Calculated properties

With PET-OMAD-S (machine-learned potential), we obtain for Ca4AsSe2Cl [I4/mmm, No. 139] a volume of 25.2 Å³/atom.
With DFT-r2SCAN, we obtain for YCoSi [P4/nmm, No. 129] a density of states within about 0.2 eV of the Fermi level of 0.510 states/eV per atom, a spin polarisation near the Fermi level of 15.57 % and a largest spin moment on one atom of 0.125 μB.
Calculations on Ga3Al3P2Sb4 [P3m1, No. 156] (+0.75% uniaxial strain along [11-20]) with DFT (LDA) yield an energy relative to the unstrained cell of 0.311 meV/atom and a uniaxial stress, positive in tension of 0.613 GPa.
With HSE06+D3(BJ), we obtain for ScSbS2F2 [Pmn21, No. 31] a mean electron mass of 1.08 m_e.
Calculations on RbO2Cl [Cmcm, No. 63] with DFT-PBEsol yield a static permittivity of 6.6.
With MACE-MPA-0 (machine-learned potential), we obtain for CaPdSb2O6 [R3] a lowest optical phonon at the zone centre (negative if imaginary) of 77.84 cm⁻¹.
Calculations on RbAlGeBr6 [P312, No. 149] with LAK yield an energy of formation of -1.31 eV/atom.
Calculations on Pb3Si3Ge2 [Pmm2, No. 25] with DFT-HSE06 yield an energy of formation of 0.31 eV/atom.
With BEEF-vdW, we obtain for NbAg4 [I4/m, No. 87] a density of states within about 0.2 eV of the Fermi level of 1.109 states/eV per atom.
Calculations on InGa2BAsP3 [Cm, No. 8] with DFT-r2SCAN (remark: doubtful) yield a mean electron mass of 0.20 m_e.
Calculations on InGa2Al3Sb6 [P3m1, No. 156] (+2% biaxial strain in the (11-20) plane) with PET-MAD-S 1.6+D3(BJ) (machine-learned potential) yield a lowest optical phonon at the zone centre (negative if imaginary) of 27.52 cm⁻¹.
With DFT-PBEsol, we obtain for V3N2 [R-3c, No. 167] an elastic constant C33 of 464.0 GPa, an elastic constant C44 of 145.5 GPa, a Poisson's ratio (Hill average) of 0.296, a longitudinal speed of sound in a polycrystal of 8.876 km/s, a transverse speed of sound in a polycrystal of 4.778 km/s and an elastic Debye temperature of 748.5 K.
Calculations on AgCuAl2S4 [I-4, No. 82] with DFT-r2SCAN (remark: without LO-TO splitting) yield a top optical phonon of 452 cm-1.
With DFT-HSE06, we obtain for RbKNaTaSe4 [I-4, No. 82] a theoretical band gap of 3.02 eV.
With HISS, we obtain for NiAs-type TiSe (-2% biaxial strain in the (11-20) plane) (remark: doubtful: the reference from which the result counts may be unsound) an energy relative to the unstrained cell of 4.135 meV/atom.
Calculations on ZrPtS3Te [P3m1, No. 156] (-0.5% biaxial strain in the (0001) plane) with r²SCAN+rVV10+SOC yield an energy relative to the unstrained cell of 0.615 meV/atom and a mean in-plane stress, positive in tension of -0.807 GPa.
Calculations on Mg2AlSn [I4/mmm, No. 139] with DFT-r2SCAN yield a resistivity times mean free path, ρλ (in the basal plane) of 8.038 10⁻¹⁶ Ω m² and a resistivity times mean free path, ρλ (along c) of 9.854 10⁻¹⁶ Ω m².
With DFT-PBEsol, we obtain for Hf2MnAu [P4/mmm] (on the lattice of Hf2MoAu) (remark: without LO-TO splitting) a top optical phonon of 202 cm-1.
Calculations on TiP-type ZrAs (+5.4% shear strain between [11-20] and [0001]) with DFT-r2SCAN yield a density of states within about 0.2 eV of the Fermi level of 0.325 states/eV per atom, an energy relative to the unstrained cell of 21.17 meV/atom and a shear stress of 6.105 GPa.
With MACE-MPA-0 (machine-learned potential), we obtain for K2AgIrCl6 [P-3m1, No. 164] (+1% uniaxial strain along [1-100], other dimensions held) (remark: without LO-TO splitting) a top optical phonon of 299 cm-1.
With DFT-PBEsol, we obtain for Nb2Mo3Al [R-3m, No. 166] a Poisson's ratio (Hill average) of 0.320, a longitudinal speed of sound in a polycrystal of 6.263 km/s, a transverse speed of sound in a polycrystal of 3.226 km/s and an elastic Debye temperature of 423.7 K.
With DFT-PBEsol, we obtain for K4InI3Br2 [C2/m, No. 12] (+3% uniaxial strain along [010]) an energy relative to the unstrained cell of 3.230 meV/atom and a uniaxial stress, positive in tension of 0.817 GPa.
Calculations on Al5AsSb4 [Imm2] (at 2 GPa) with DFT-PBEsol yield a volume of 27.0 Å³/atom.
Calculations on Cu4Si [I4/m] (+1.5% uniaxial strain along [001]) with DFT-PBEsol yield a lowest optical phonon at the zone centre (negative if imaginary) of 132.6 cm⁻¹.
Calculations on ZrTi2Ni3Si3 [P3m1, No. 156] (+3% biaxial strain in the (0001) plane) with DFT-r2SCAN yield a volume of 15.5 Å³/atom.
With DFT-PBEsol, we obtain for KNbCl6 [R-3] (at 8 GPa) a static permittivity of 10.7.
With MS-PBEl, we obtain for Sr2Ca2SbBiO [I4mm, No. 107] a volume of 29.2 Å³/atom.
With DFT-HSE06, we obtain for MgNiO2 [Pmmm, No. 47] a volume of 9.1 Å³/atom.
With DFT-r2SCAN, we obtain for CsMgH3 [R-3m] an energy of formation of -0.34 eV/atom.
With DFT-r2SCAN, we obtain for Cu2ZnGa2Se5 [Cm] (remark: doubtful: the gap is so narrow that the bands may be inverted) a mean electron mass of 0.07 m_e.
Calculations on ICl3 [P-1, No. 2] (at 4 GPa) with r²SCAN+D3(BJ) yield a volume of 25.0 Å³/atom. In the lab, ICl3 (P-1) at ambient pressure shows a volume of 29.24 Å³/atom (123 K, diffraction).
With optB88-vdW, we obtain for ordered Al0.5In0.5S [R-3m, No. 166] an elastic constant C33 of 113.2 GPa, an elastic constant C44 of 15.65 GPa, a Poisson's ratio (Hill average) of 0.309, a longitudinal speed of sound in a polycrystal of 4.763 km/s, a transverse speed of sound in a polycrystal of 2.503 km/s and an elastic Debye temperature of 302.9 K.